First-principles data

* CsRbLu2O4 (space group P2/c): HSE06 volume 17.1 A^3/atom
* SrCu2S2 (space group C2/m): r2SCAN volume 23.4 A^3/atom
* Co2TeO6 (space group P21212), spin-unpolarized: r2SCAN+U volume 9.6 A^3/atom
* Ba2RhIrN2 (space group P42/mnm): r2SCAN+rVV10 volume 20.4 A^3/atom
* Sr2NiF7 (space group C2/m): r2SCAN+U volume 15.3 A^3/atom
* SiN (space group Cmc21): r2SCAN volume 12.6 A^3/atom
* CaRh3Si2 (space group P6/mmm): r2SCAN volume 16.1 A^3/atom
* Rb2HgNiF6 (space group Fm-3m): r2SCAN+U volume 15.8 A^3/atom
* Mg2Cd2SeS3 (space group Pmc21): r2SCAN+rVV10 volume 24.5 A^3/atom
* Ba3CdOs2O9 (space group P-3m1): r2SCAN volume 13.9 A^3/atom
* KEuW2O6 (space group Fm-3m): r2SCAN volume 12.3 A^3/atom
* Na2Nb3O6 (space group P-62m): r2SCAN volume 12.0 A^3/atom
* FeRuO4 (space group P21/c): HSE06 volume 10.4 A^3/atom
* K2CuSb (space group Cmcm): r2SCAN volume 32.5 A^3/atom
* KMgP (space group P63/mmc): r2SCAN volume 27.5 A^3/atom
* α-TiCl3 (space group R-3): r2SCAN+rVV10 volume 23.4 A^3/atom; vs expt.: volume = 24.04 Å³/atom (diffraction)
* RbNaO (space group P4/nmm): PBEsol volume 17.7 A^3/atom
* BaPd3SnP2 (space group R-3m), spin-unpolarized: r2SCAN+rVV10 volume 23.1 A^3/atom
* KBa2Cd2Pb4 (space group Cmcm), spin-unpolarized: r2SCAN volume 37.3 A^3/atom
* wurtzite CdS (space group P63mc): r2SCAN+rVV10 volume 25.0 A^3/atom; vs expt.: volume = 25.12 Å³/atom (diffraction)
* Tl2PbF6 (space group P-3m1): r2SCAN+rVV10 volume 16.7 A^3/atom
* KTaO3 (space group C2/m): r2SCAN volume 15.8 A^3/atom; vs expt.: KTaO3 (Pm-3m): volume = 12.69 Å³/atom (298 K, diffraction)
* TiNbInB2 (space group P3m1), no spin: PBE volume 13.4 A^3/atom
* KBa2CuO4 (space group I4/mmm): r2SCAN volume 16.9 A^3/atom